Simulation summary

crystal & symmetry & system & theory & remark & result & measured \\
\hline
V2MoCrN4 & P-6m2 & - & HSE06 & - & density of states within about 0.2 eV of the Fermi energy 0.346 states/eV per atom & - \\
3R-niobium disulfide & R3m & - & r2SCAN+D3(BJ) & - & elastic constant C13 7.69 GPa; elastic constant C33 51.56 GPa; elastic constant C44 10.66 GPa; polycrystalline Poisson's ratio ν (Hill average) 0.270 & - \\
Ti4TaCu5 & P4/mmm & - & PBEsol & - & ΔHf -0.02 eV per atom & - \\
lead & I4/mmm & - & r2SCAN & - & elastic constant C33 51.12 GPa; elastic constant C44 17.29 GPa; polycrystalline Poisson's ratio ν (Hill average) 0.391; polycrystalline longitudinal sound velocity 2.299 km/s; transverse wave speed cT in a polycrystalline solid 0.974 km/s; θD from the mean sound velocity 104.2 K & Pb (Fm-3m): Poisson's ratio = 0.45 (298 K), longitudinal speed of sound = 2160 m/s (rolled), transverse speed of sound = 690 m/s (polycrystal, 293 K, isotropic, unbounded solid), Debye temperature = 86 K (bulk metal) \\
ScCuAlSn & Pmmm & - & HSE12s & - & theoretical electronic band gap 0.00 eV & - \\
intermetallic Zr2TiCu3 & P4/mmm & - & PET-OMat-S (machine-learned potential) & - & ΔHf -0.10 eV per atom & - \\
intermetallic IrCoAl2 & P4/mmm & - & HSEsol & - & density of states within about 0.2 eV of the Fermi energy 0.160 states/eV per atom; spin polarization near the Fermi level 24.95 %; highest spin moment of any atom 0.834 μ_B & - \\
intermetallic Ta3Ti4 & I4/mmm & - & MACE-MPA-0 (machine-learned potential) & doubtful: it relaxed to a cell whose proportions differ from the given one's by over 8%; without LO-TO splitting & highest-frequency Γ mode without LO–TO splitting 168 cm-1 & - \\
intermetallic WFe4 & I4/m & - & PET-OMat-S (machine-learned potential) & - & cell volume per atom 11.6 Å^3/atom & - \\
OsO4 & I-42m & at 4 GPa & rev-vdW-DF2 & - & cell volume per atom 13.4 Å^3/atom & OsO4 (C2) at ambient pressure: volume = 16.43 Å³/atom (diffraction) \\
tungsten molybdenum nitride WMo3N4 & C2/m & uniaxial [001] strain of -2% & SevenNet-0 (machine-learned potential) & - & energy difference ΔE with respect to the unstrained lattice 3.974 meV per atom; σ_uniaxial (tensile > 0) -6.465 GPa & - \\
TaCoNi2 & P4/mmm & - & AM05 & - & ΔHf -0.34 eV per atom & - \\
intermetallic MoPd3Rh5 & Imm2 & - & HSE06 & - & cell volume per atom 14.0 Å^3/atom & - \\
cesium rubidium magnesium iodide CsRbMgI4 & Cmcm & - & PBEsol & - & max. Γ phonon freq. (computed cell) 228.4 cm-1; energy relative to the I4mm ordering 0.453 meV per atom & - \\
FeRuGa & P1 & - & PBEsol & - & mass density 9.900 g/cm³; average nearest-neighbor distance 2.480 Å; a-axis length 5.072 Å; unit-cell edge length b 5.077 Å; lattice constant c 6.430 Å & - \\
Cd4Mg3S6Se & R3m & - & PET-MAD-S 1.6 (machine-learned potential) & - & bulk modulus K 57 GPa & - \\